- AgGaSiSe4 (Pc): r2SCAN+rVV10 magnetization M 0.00 Bohr magnetons per atom
- TlMg2Li (Fm-3m, no. 225): r2SCAN meta-GGA E_f -0.15 eV per atom
- Hf3Sb (Pm-3n, no. 223): DFT (PBE) E_f -0.24 eV per atom
- Ni8Y (I4/mmm, no. 139): DFT (PBE) bulk modulus B 147 GPa
- rutile-type BeF2 (P4_2/mnm, no. 136): HSE06 hybrid DFT theoretical smallest direct band-gap energy Eg,dir 11.58 eV, crystal density 3.38 g cm⁻³, formation energy ΔEcp relative to the most competing phases 320 meV atom⁻¹; vs measured: BeF2 (amorphous, glass): density 1.982 g/cm³
- VLaO2N (P2_12_12_1, no. 19): DFT (PBEsol) crystal density 6.87 g cm⁻³, DOS at EF 0.45 per eV per atom
- Au2Y (P6/mmm, no. 191): r2SCAN meta-GGA magnetization M 0.00 Bohr magnetons per atom
- elpasolite Rb2KScF6 (Fm-3m): r2SCAN+rVV10 crystal density 3.41 g cm⁻³, formation energy ΔEcp relative to the most competing phases 11 meV atom⁻¹, atomization energy per atom 4.81 eV per atom
- Hf2Pa2ThP5 (R-3m, no. 166): r2SCAN, quasi-harmonic to first order mean linear thermal expansion coefficient at 300 K from r2SCAN 7.4 ×10⁻⁶ K⁻¹, average linear thermal expansion coefficient from 300 to 1000 K calculated with r2SCAN 8.2 ×10⁻⁶ K⁻¹, Grüneisen γ (300 K, r²SCAN) 1.62, thermal pressure coefficient αK_T at 300 K calculated with r²SCAN 2.98 MPa/K
- Cu4Mg3Sc (Im-3m, no. 229): r2SCAN meta-GGA magnetization M 0.00 Bohr magnetons per atom
- RbTlCl2 (Fm-3m): r2SCAN+rVV10 magnetization M 0.00 Bohr magnetons per atom
- NbCuI6 (Amm2, no. 38): r2SCAN+rVV10 magnetization M 0.00 Bohr magnetons per atom
- Eu4Cl7F (Pmn21): r2SCAN+rVV10 volume per atom 23.0 Å^3/atom
- L12 Fe3Pt (Pm-3m), no spin: DFT (PBE) crystal density 12.93 g cm⁻³, atomization energy per atom 4.95 eV per atom, DOS at EF 1.64 per eV per atom
- In2Mn (P4/mmm, no. 123): r2SCAN meta-GGA site magnetic moment (max.) 3.70 μ_B, saturation magnetization 0.00 T, magnitude of the spin polarisation of the Fermi-level density of states 0.0 %, energy by which FM order is favored over the best competing order -70.3 meV per magnetic atom
- CoLa2O4 (Ibam, no. 72): r2SCAN+U volume per atom 19.4 Å^3/atom; vs measured: CoLa2O4 (Cmce): volume 13.50 Å³/atom (diffraction)
- Fe2Bi2Sr3O9 (Imm2, no. 44): r2SCAN+U theoretical bandgap energy 0.00 eV
- V2DyCaO6 (P2_1, no. 4): r2SCAN+U volume per atom 11.0 Å^3/atom
- SiS2 (Fdd2, no. 43): DFT (PBE) crystal density 1.91 g cm⁻³, atomization energy per atom 4.21 eV per atom; vs measured: SiS2 (Ibam): density 2020 kg/m³, or 2.02 g/cm³ (298 K), cohesive energy 4.21 eV per atom (heats of formation)
- Ti3Mn3O8 (P2/c, no. 13): r2SCAN+U volume per atom 11.6 Å^3/atom
- cubic perovskite CdTlCl3: r2SCAN+rVV10 bulk modulus B 41 GPa
- Mo2MnO7 (P-6m2, no. 187): r2SCAN meta-GGA crystal density 2.77 g cm⁻³, atomization energy per atom 5.48 eV per atom
- Ga2PdI8 (C2/m, no. 12): rev-vdW-DF2 volume per atom 38.9 Å^3/atom; vs measured: volume 39.67 Å³/atom (diffraction)
- TiAlCdGdO6 (P-1, no. 2): r2SCAN+U volume per atom 10.7 Å^3/atom
- Rh2ThGe2 (I4/mmm, no. 139): r2SCAN meta-GGA magnetization M 0.00 Bohr magnetons per atom
- BiSe2 (C2/m, no. 12): HSE06+D3 theoretical smallest direct band-gap energy Eg,dir 1.59 eV, crystal density 7.30 g cm⁻³, formation energy ΔEcp relative to the most competing phases 52 meV atom⁻¹
- Ti2Ge3O10 (Cm, no. 8), ion: Li, by: interstitial, directions: 1: a learned potential (on structures that it relaxed and DFT didn't) migration energy of interstitial lithium from a machine-learned potential 0.12 eV
- CrRaF6 (R-3m, no. 166): r2SCAN+rVV10 volume per atom 14.4 Å^3/atom
- TiK2S3 (C2/c, no. 15): DFT (PBE) theoretical smallest direct band-gap energy Eg,dir 1.21 eV
- ReMn2MgO6 (R3, no. 146): r2SCAN+U crystal density 6.26 g cm⁻³, formation energy ΔEcp relative to the most competing phases 21 meV atom⁻¹
- MnNi2Li3O6 (C2, no. 5): r2SCAN+U theoretical smallest direct band-gap energy Eg,dir 0.27 eV
- BaRa2PoO6 (Fm-3m, no. 225): HSE06 hybrid DFT theoretical bandgap energy 3.63 eV